Within SCAN, Li2RhGaO4 in P-3m1 is found to have a formation energy from the elements of -1.68 eV atom⁻¹.

Within WC, Ge2Bi2Te5 in Cm, #8 (remark: doubtful: it includes the strain energy of another functional's geometry) is found to have a formation energy from the elements of -0.09 eV atom⁻¹. In the lab, Ge2Bi2Te5 (P-3m1) shows a formation enthalpy of -210 kJ/mol, or -0.2418 eV/atom (powder, 298 K, EMF of concentration cells).

SnPbSr2O6 in I4/m, #87 was studied in PBEsol (remark: doubtful: it includes the strain energy of another functional's geometry), where its formation energy from the elements equals -2.04 eV atom⁻¹.

Within PBEsol, Pb2SSe in P4/nmm (started as Pmn21) (remark: doubtful: it includes the strain energy of another functional's geometry) is found to have a formation energy from the elements of -0.57 eV atom⁻¹.